Simulation summary

PET-MAD-S 1.6 (machine-learned potential) predicts that Cd2Hg2S3Te (Pm) has a formation enthalpy of -0.5 eV atom⁻¹. DFT (LDA) predicts that FeB-type MnB (Pnma) has an electronic density of states near the Fermi level (within about 0.2 eV) of 0.428 states/eV per atom, a spin polarization P close to the Fermi level of 28.41 % and a maximum atom-resolved spin moment of 2.060 Bohr magnetons. MACE-MPA-0+D3(BJ) (machine-learned potential) predicts that ZnSc2GeO6 (P-3m1) has a formation enthalpy of -2.4 eV atom⁻¹. CAM-B3LYP predicts that MnBeZn2O4 (I-42m) (uniaxial strain ε = -1.6% along [110]) has a mean atomic volume of 11 A^3/atom. r²SCAN+D3(BJ) gives Pt3SeS3Te2 (P3m1) (biaxially strained by +1.2% in the (0001) plane) an out-of-plane strain normal to (0001) of -2.376 %. r²SCAN+D3(BJ)-ATM predicts that Mg2ZrO4 (C2/m) (remark: doubtful: it includes the strain energy of another functional's geometry) has a formation enthalpy of -3.2 eV atom⁻¹. DFT (r2SCAN) gives NiCu3 (Pmmm) a compression modulus of 179 GPa. DFT-PBEsol gives Ga5P3Sb2 (R3m) (uniaxial strain ε = +1.6% along [11-20]) a frequency of the lowest Γ-point optical mode (negative values denote imaginary frequencies) of 35.52 cm-1. DFT-PBEsol gives CrPt4Pd (Pmmm) a total magnetic moment per atom of 0.2 μ_B/atom. r²SCAN+D3(BJ)-ATM gives ScInS3 (R3c) (at the lattice parameters of ScBiS3) an orientationally averaged electronic relative permittivity εr,∞ of 7.823 and an isotropically averaged refractive index n(λ → ∞) of 2.797. r²SCAN+D3(BJ) gives AcScTeO6 (P312) (remark: without LO-TO splitting) a highest-frequency Γ mode without LO–TO splitting of 704 cm-1. DFT-PBEsol predicts that K2ZnCdSTe2 (Cm) has a frequency of the lowest Γ-point optical mode (negative values denote imaginary frequencies) of 34.94 cm-1, an orientationally averaged electronic relative permittivity εr,∞ of 5.996 and an isotropically averaged refractive index n(λ → ∞) of 2.449. hybrid DFT (HSE06) gives ilmenite-type CaPbO3 (R-3) a calculated minimum direct band gap of 3.183 eV and a hole effective mass mh* harmonically averaged over directions of 2.794 m_e. DFT (r2SCAN) gives Y3Zn (P4/mmm) a mean atomic volume of 28 A^3/atom. DFT-PBEsol predicts that MgHg2ZnTe4 (R3m) (remark: doubtful) has a direction-averaged lattice contribution to the thermal conductivity at 300 K of 1.496 W/m·K, a phonon thermal conductivity κph in the plane normal to c at 300 K of 1.820 W/m·K, a lattice contribution to the c-axis thermal conductivity at 300 K of 0.847 W/m·K and a mean phonon thermal conductivity κph at 300 K, excluding phonon-isotope scattering of 1.509 W/m·K. DFT-PBEsol predicts that Ba2CaB2Te2Se4 (P-1) has a hole effective mass mh* harmonically averaged over directions of 0.519 m_e. PET-OMat-S (machine-learned potential) gives Nb2CrMn (Fm-3m) (uniaxial strain ε = +2% along [001]) (remark: without LO-TO splitting) a highest-frequency Γ mode without LO–TO splitting of 250 cm-1. r²SCAN+D3(BJ) predicts that CF5NS2 (P-1) (at 2 GPa) (remark: without LO-TO splitting) has a highest-frequency Γ mode without LO–TO splitting of 1981 cm-1. DFT (r2SCAN) gives Bi2WO6 (Aea2) (uniaxial strain ε = -0.75% along [010]) a unit-cell edge length a of 5.509 Å, a b-axis length of 16.44 Å, a length of lattice vector c of 5.523 Å, a ρ of 9.268 g/cm3, an average nearest-neighbour interatomic distance of 1.980 Å and a largest O–ligand distance in the first coordination shell of 2.766 Å. In the lab, Bi2WO6 (Aea2) shows a = 5.461 Å (nanostructure, powder XRD, on the paper's own axes). In the lab, unstrained Bi2WO6 (Pca21) shows a density of 9.5 g/cm³. DFT-PBEsol gives NaSbTe2 (P4mm) (remark: without LO-TO splitting) a highest-frequency Γ mode without LO–TO splitting of 179 cm-1. DFT-PBEsol predicts that SrHfP2O8 (C2/m) has a mean atomic volume of 14 A^3/atom. r²SCAN+rVV10 predicts that ZrPt2S2Te4 (P3m1) (pressurized to 1.5 GPa) has a mean atomic volume of 23 A^3/atom. DFT (r2SCAN) predicts that MgZn3Se4 (P-43m) has a hole effective mass mh* harmonically averaged over directions of 0.340 m_e and a ΔH_mix relative to ZnSe (F-43m) and MgSe (F-43m) of 11.99 meV/atom. DFT-PBEsol gives LaSeO3F (P-1) (-1.5% uniaxial strain along [001]) an E_strain of 1.877 meV/atom and a uniaxial stress σ (positive in tension) of -2.123 GPa. hybrid DFT (HSE06) predicts that TiTe2 (P63/mmc) (remark: doubtful: it includes the strain energy of another functional's geometry) has a formation enthalpy of -0.7 eV atom⁻¹. When TiTe2 (P-3m1) is measured, the formation enthalpy is -50.9 kcal/mol, or -0.736 eV/atom. DFT (r2SCAN) gives Mg3ZnTi2O8 (R-3m) a formation enthalpy of -3.0 eV atom⁻¹. PET-MAD-S 1.6 (machine-learned potential) predicts that Sr2Mg2Ag4AlIn3 (Cm) has a mean atomic volume of 24 A^3/atom. vdW-DF3-opt1 gives hexagonal graphite (C) (uniaxial strain ε = +2% along [1-100]) an E_strain of 10.41 meV/atom and a uniaxial stress σ (positive in tension) of 19.90 GPa. r²SCAN-L gives BaSrF2 (R-3m) (biaxially strained by +1.5% in the (0001) plane) (remark: doubtful) a Fermi-surface average of vF of 2.633 10⁵ m/s. DFT-PBEsol predicts that cubic TiS2 has a formation enthalpy of -1.3 eV atom⁻¹. In the lab, TiS2 (hexagonal, P-3m1) shows a formation enthalpy of -407.1 kJ/mol, or -1.406 eV/atom (298 K). vdW-DF-C09 gives FeRhCo4 (Amm2) an electronic density of states near the Fermi level (within about 0.2 eV) of 1.496 states/eV per atom, a spin polarization P close to the Fermi level of -0.60 % and a maximum atom-resolved spin moment of 2.515 Bohr magnetons. hybrid DFT (HSE06) gives chalcopyrite AgGaS2 (biaxially strained by +3% in the (110) plane) a mean atomic volume of 23 A^3/atom. When unstrained AgGaS2 (I-42d) is measured, the volume is 21.15 Å³/atom (diffraction).